First-principles data

* IrPtAg2Cu6 (space group Pm, monoclinic): r2SCAN meta-GGA energy of formation 0.06 eV per atom
* Hf4InB2P (space group P-6m2, hexagonal), lattice fixed to that of Nb4InB2P: r2SCAN meta-GGA density of states within about 0.2 eV of the Fermi level 0.437 states/eV per atom
* Cd3Al3Sb3SO2 (space group Cm, monoclinic): r2SCAN meta-GGA volume 23.9 Å³ per atom
* magnesium antimonate (space group C2/m, monoclinic): DFT-LDA calculated smallest direct gap 0.995 eV [lab value: MgSb2O6 (P42/mnm): optical gap 4.3 eV (powder, optical)]
* Ca2AgO6I (space group R3, rhombohedral), +1.5% uniaxial deformation along [1-100]: GGA-PBEsol lattice constant c 15.14 Å, density 4.734 g/cm³, mean distance to the nearest neighbour 2.016 Å, shortest distance from Ag to its first shell of neighbours 2.202 Å, longest distance from Ag to its first shell of neighbours 2.217 Å, mean transverse strain -0.694 %
* Rb2AuCl (space group R-3m, rhombohedral): GGA-PBEsol mean electron mass 0.42 electron masses
* Ca2MnO2Cl2 (space group I4/mmm, tetragonal): PBEsol+DMFT largest lasting moment of a d shell in the paramagnet 4.750 μB, largest instantaneous moment of a d shell 4.776 μB
* BaCu3O4 (space group Cmmm, orthorhombic), +3% biaxial strain in (010), no Poisson relaxation: r2SCAN meta-GGA largest spin moment on one atom 0.569 μB, energy relative to the unstrained cell 16.90 meV/atom, mean in-plane stress, positive in tension 5.652 GPa
* In5AlP6 (space group R3, rhombohedral): MS-B86bl (remark: doubtful: it includes the strain energy of another functional's geometry) energy of formation -0.28 eV per atom
* CdBiS2Br (space group C2/m): r2SCAN meta-GGA static permittivity 31.6
* Ag2Cd2I3Cl3 (space group Cm): PET-OMAD-S (machine-learned potential) volume 29.1 Å³ per atom
* CsRbCd2P2 (space group P4mm, tetragonal), (001) biaxial strain, ε = -1.6%: r2SCAN+D4+SOC volume 28.0 Å³ per atom